Calculated properties

crystal & space group & system & lab value & functional & result \\
\hline
monoclinic BiInO$_{3}$ (bismuth indate) & Cm & - & BiInO3 (Pna21): volume = 13.99 Å³/atom (diffraction) & DFT-LDA & cell volume per atom 15.5 Å3/atom \\
Mo2IrRh & Cmmm & - & - & HSE06 hybrid DFT & cell volume per atom 14.4 Å3/atom \\
monoclinic Cd$_{2}$MgSTe$_{2}$ & Cm & - & - & r2SCAN meta-GGA & cell volume per atom 31.0 Å3/atom \\
orthorhombic SrO$_{2}$ (strontium peroxide) & Cmcm & biaxially strained by +2% in the (001) plane, cell otherwise fixed & - & DFT (PBEsol) & lowest Γ-point phonon frequency excluding acoustic modes (imaginary reported as negative) 106.7 1/cm; relative permittivity ε$_{r}$ (electronic contribution, averaged over directions) 2.807; directionally averaged long-wavelength refractive index 1.675 \\